Calculated properties

With DFT-PBEsol, we obtain for Ag [Fm-3m] an average electron speed at the Fermi level of 14.15 10⁵ m/s, a Voigt–Reuss–Hill shear modulus of 35.71 GPa, a Hill-averaged Young's modulus of 97.43 GPa, a stiffness matrix element C11 of 144.8 GPa, a stiffness matrix element C12 of 106.8 GPa and a stiffness matrix element C44 of 54.44 GPa. Experimentally, it has a shear modulus of 30.3 GPa (fcc), a Young's modulus of 75 GPa (293 K), a C11 of 120 GPa (fcc, single crystal, 298 K), a C12 of 97.3 GPa and a C44 of 46 GPa (cubic, single crystal, 298 K).

With DFT-PBEsol, we obtain for ZrHfN$_{2}$ [P$\bar{6}$m2, No. 187] (remark: doubtful) an average electron speed at the Fermi level of 4.800 10⁵ m/s.

Calculations on Se [C2/m] with revPBE yield an average electron speed at the Fermi level of 5.577 10⁵ m/s.

Calculations on α-MnTe [P6$_{3}$/mmc, No. 194] ((0001) in-plane biaxial strain of +0.8%) with DFT (LDA) yield an average electron speed at the Fermi level of 2.422 10⁵ m/s, a largest local spin magnetic moment μ$_{spin}$ of 2.668 Bohr magnetons, a strain energy E$_{s}$ of 0.521 meV/atom and an average in-plane stress (tensile positive) of 0.728 GPa. In experiments on unstrained MnTe (hexagonal NiAs type, P63/mmc), the ordered moment is 4.8 μB (for Mn, neutron diffraction).